Computed values

Within HSE06, ZrAl2Si [#139] is found to have a lowest optical phonon at the zone centre (negative if imaginary) of 122.0 cm⁻¹.
Mg2HfZn6 [#191] was studied in HSE06, where its theoretical band gap equals 0.0 eV.
Within SevenNet-0+D3(BJ) (machine-learned potential), Rb3Al2GaBi3H3 [R3] (+3% uniaxial strain along [1-100]) is found to have an energy relative to the unstrained cell of 1.828 meV/atom and a uniaxial stress, positive in tension of 0.707 GPa.
Within HSE06, MoB3 [#166] (+1.6% biaxial strain in the (0001) plane) is found to have a density of states within about 0.2 eV of the Fermi level of 0.096 states/eV per atom, an energy relative to the unstrained cell of 8.795 meV/atom and a mean in-plane stress, positive in tension of 9.639 GPa.
Ga2Al2AsSb3 [#156] (+2% biaxial strain in the (11-20) plane, other dimensions held) was studied in HSE06, where its energy relative to the unstrained cell equals 9.417 meV/atom and its mean in-plane stress, positive in tension equals 2.607 GPa.
Within PBEsol, La2Pt [#140] (on the lattice of La2Ni) is found to have a resistivity at 300 K of 92 μΩ cm.
SrMgGe [#62] was studied in PBEsol, where its shear modulus (Hill average) equals 33.86 GPa, its Young's modulus (Hill average) equals 80.93 GPa, its Poisson's ratio (Hill average) equals 0.195, its longitudinal speed of sound in a polycrystal equals 4.691 km/s, its transverse speed of sound in a polycrystal equals 2.886 km/s and its elastic Debye temperature equals 323.7 K.
Within r²SCAN, GaAl2N3 [P63mc] is found to have a theoretical smallest direct gap of 3.755 eV. In the lab, GaAl2N3 (alloy, P63mc) shows a band gap of 4.87 eV (film, optical transmittance and reflectance).
Within r²SCAN, CsRb3H4Se4 [#1] is found to have a bulk modulus of 11 GPa.
GaAlAsSb [Pmc21] was studied in HSE06 (remark: without LO-TO splitting), where its highest zone-center phonon equals 356 cm-1.
Within r²SCAN, LiCuHgSnS4 [#82] is found to have a theoretical band gap of 0.6 eV.
BaSr4O5 [#12] was studied in r2SCAN+D4 (remark: doubtful: it includes the strain energy of another functional's geometry), where its formation energy equals -3.0 eV/atom.